First-principles data

Calculations on MnFeSi8 (space group No. 65) with r2SCAN yield a calculated band gap Eg of 0.00 eV.
Calculations on SrNi2Ge (space group No. 194) with HSE06 yield a calculated band gap Eg of 0.00 eV.
Calculations on NbNi2 (space group No. 63) with r2SCAN yield a calculated band gap Eg of 0.00 eV.
Calculations on chalcopyrite AgAlTe2 with PBEsol yield a calculated band gap Eg of 1.10 eV. As measured, it has a band gap of 2.27 eV.
Calculations on ordered Cd0.75Zn0.25Te (space group No. 115) with DD-RSH-CAM yield a calculated band gap Eg of 1.87 eV.
Calculations on CaCdSi2N4 (space group No. 82) with HSE06 yield a calculated band gap Eg of 3.42 eV.
With r2SCAN, we obtain for β-BeO (-1.2% biaxial strain in the (001) plane) a calculated band gap Eg of 8.20 eV. In experiments on unstrained BeO (wurtzite, P63mc), the band gap is 10.6 eV.
Calculations on Al6P3AsSb2 (space group No. 156) (on the lattice of Ga6P3AsSb2) with r2SCAN0 yield a calculated band gap Eg of 1.72 eV.
With HSE06+D3(BJ), we obtain for Sn7GeAs8Se8 (space group No. 3) (at 2 GPa) a calculated band gap Eg of 1.74 eV.
With MN12-SX, we obtain for In2GaSb3 (space group No. 156) a calculated band gap Eg of 0.00 eV.
Calculations on CdB2SiO6 (space group No. 148) (on the lattice of CdB2GeO6) with GAM yield a calculated band gap Eg of 3.93 eV.
With HSE06, we obtain for ZrTiCo2Cu2In2 (space group No. 115) a calculated band gap Eg of 0.00 eV.
With PBEsol+SOC, we obtain for hexagonal diamond (C) a calculated band gap Eg of 3.07 eV. As measured, C (diamond II, Fd-3m) has a band gap of 5.47 eV.
Calculations on Li2MgCdAs2 (space group No. 115) with BLYP yield a calculated band gap Eg of 0.92 eV.
Calculations on MnFe2Sn3 (space group No. 65) with HSE06 yield a calculated band gap Eg of 0.00 eV.
With N12, we obtain for HfAu4Zn3 (space group No. 123) a calculated band gap Eg of 0.00 eV.
With HSE06, we obtain for Ni2GeS4 (space group No. 121) (remark: doubtful: a missing or small moment may come from starting with too little spin, or none) a calculated band gap Eg of 0.00 eV.
With PBEsol+DMFT, we obtain for CrNiP (space group No. 189) a calculated band gap Eg of 0.00 eV.
With PBEsol+DMFT, we obtain for Rh2MnAl (space group No. 123) a calculated band gap Eg of 0.00 eV.
Calculations on Nb4TaMo3 (space group P4/mmm) with HISS yield a calculated band gap Eg of 0.00 eV.
Calculations on SrLaAuSTe2 (space group No. 63) (+0.8% biaxial strain in the (001) plane) with HISS yield a calculated band gap Eg of 1.71 eV.
Calculations on L12 TiPd3 (space group Pm-3m) (-2% biaxial strain in the (001) plane) with WC yield a calculated band gap Eg of 0.00 eV.
Calculations on Y3LuCo4 (space group No. 8) (at 5 GPa) with optB88-vdW yield a calculated band gap Eg of 0.00 eV.
With B3PW91, we obtain for KNaSn2Br6 (space group No. 146) a calculated band gap Eg of 3.53 eV.